Computed values

nickel hydride (NiH) (#225) by PBEsol => Poisson's ratio (Hill average) 0.343, longitudinal speed of sound in a polycrystal 6.402 km/s, transverse speed of sound in a polycrystal 3.129 km/s, elastic Debye temperature 570.2 K [measured: Debye temperature = 366 K]
AgAuCu3Al5 (#8), under biaxial strain of -3% in the (100) plane by PET-OMat-S (machine-learned potential) => energy relative to the unstrained cell 15.48 meV/atom, mean in-plane stress, positive in tension -5.239 GPa
ordered Si0.5Ge2.5N4 (#6), under biaxial strain of +3% in the (001) plane by PBE => longest distance from Ge to its first shell of neighbours 1.914 Å, strain normal to the (001) plane -2.428 %
Mn2PI (#166) by PBE => density 5.493 g/cm³, mean distance to the nearest neighbour 2.597 Å, lattice constant a 3.837 Å, lattice constant c 19.04 Å, mean distance from the I site to its 6 nearest neighbours 3.113 Å
YAlBN3 (#156) by PBEsol => formation energy -0.8 eV per atom
Ag2Ni3Sn2 (Cm), -4.5% biaxial strain in the (010) plane by PBEsol => longest distance from Ag to its first shell of neighbours 3.250 Å, strain normal to the (010) plane 5.477 %
LaYN2 (#12), [010]–[001] shear strain: +1.5% by PBE => mean distance to the nearest neighbour 2.483 Å, shortest distance from La to its first shell of neighbours 2.538 Å, longest distance from La to its first shell of neighbours 2.680 Å
Hf5CuSn3 (#193) by SevenNet-0 (machine-learned potential) => volume 21 Å³ per atom
LiInW2O8 (P2) by PBEsol => formation energy -2.1 eV per atom
Bi5SbSeTe8, two-dimensional crystal, +1% in-plane biaxial strain by MS2 => electron affinity 4.6 eV
L10 TiGa by PBEsol => volume 15 Å³ per atom
epsilon-FeSi (P213), +0.5% biaxial strain in the (111) plane by WC (remark: doubtful: the gap is so narrow that the bands may be crossed or inverted) => calculated smallest direct gap 0.158 eV [measured: unstrained FeSi (P213): smallest direct gap = 0.08 eV (single crystal, 4.2 K, infrared reflectivity and THz spectroscopy)]